crystal  space group  system  theory  result  observed
BiIn  #129  -  r²SCAN  room-temperature resistivity 48.0 μΩ·cm  resistivity 100 μΩ cm
NiZr2Si2  #139  -  r²SCAN  average volume per atom 17.4 Å³ per atom  -
ordered In0.5Ga0.5Cl2  #52  -  r2SCAN+rVV10 with independent particles and HSE06's gap, where absorption reaches 1 per μm  photon energy at which the absorption coefficient reaches 1 μm⁻¹ 4.38 eV  -
YKSb4O12  #162  -  r²SCAN  formation energy from the elements -1.97 eV/atom  -
TiLi3B4H  #187  -  r²SCAN  net spin moment 0.00 μ_B/atom  -
CuLi2Si  #216  wavelength: 532, thickness: 10  GGA-PBEsol  absolute reflectance anisotropy between polarizations at 532 nm 0 points  -
Ni2NdAs2  #139  -  a learned potential, Reuss's bound at 300 K, on a structure that the potential relaxed and DFT didn't  MLFF Reuss bound on the bulk modulus at T = 300 K 115.9 GPa  -
Sr2LaSbO6  P21/c  -  r²SCAN  net spin moment 0.00 μ_B/atom  -
BaTlI3  #129  -  r2SCAN+rVV10  formation energy from the elements -1.51 eV/atom  -
α-PbF2  Pnma  -  r2SCAN+rVV10  average volume per atom 15.6 Å³ per atom  volume 15.91 Å³/atom (diffraction)
CdPbCl4  #88  -  r2SCAN, of the electrons alone, at long wavelengths  birefringence 0.003; refractive index 1.975  -
NbS2Cl2  #12  -  r²SCAN  max(⟨me*⟩, ⟨mh*⟩) 3.12 mₑ  -